Calculated properties

PbSi5N8 in Pm
functional: GGA-PBE
calculated smallest direct gap: 1.794 eV

wurtzite AlAs in P63mc, No. 186
functional: GW (G0W0@PBE)
calculated smallest direct gap: 2.382 eV
lab value: AlAs (zincblende, F-43m): smallest direct gap = 2.95 eV (300 K)

BaTe2 in I4/mcm, No. 140, (001) plane strained biaxially by +2%, remaining dimensions unchanged
functional: PBE0
calculated smallest direct gap: 2.675 eV

Li2NbO6Sb in R-3, No. 148
functional: HSEsol
calculated smallest direct gap: 4.629 eV

ordered Zn0.5Hg0.5S0.5Te0.5 in R3m, No. 160
functional: HSE
calculated smallest direct gap: 0.524 eV

ordered Hf0.5Zr0.5Se2, atomically thin sheet, both in-plane lattice constants changed by +3%
functional: HSE06@PBE
calculated smallest direct gap: 1.654 eV

1T-HfS2, -2% uniaxial deformation along [1-100]
functional: HSE06@PBE
calculated smallest direct gap: 2.740 eV

Na2H3CO4F in P21/m, No. 11, -1% equibiaxial strain in (010)
functional: HSE06@PBE
calculated smallest direct gap: 7.257 eV

Na2LiF3 in P-3m1, -2% biaxial strain in the (0001) plane
functional: GW (G0W0@PBE)
calculated smallest direct gap: 10.99 eV

ordered Ga0.5Al0.5N in R3m, No. 160, shear strain of +6.75% between the [11-20] and [1-100] directions
functional: GW (G0W0@PBE)
calculated smallest direct gap: 3.771 eV

BiBrSe in Pnma, No. 62
functional: GW (G0W0@PBE)
remark: doubtful: the step to a band edge, which was taken from another method's bands, may not hold here
calculated smallest direct gap: 2.222 eV
lab value: BiBrSe (Pnma): smallest direct gap = 1.54 eV (film, room-temperature photoluminescence peak)

I2K2Na2O in I4/mmm, No. 139, external pressure of 1 GPa
functional: HSE06@PBE
calculated smallest direct gap: 3.045 eV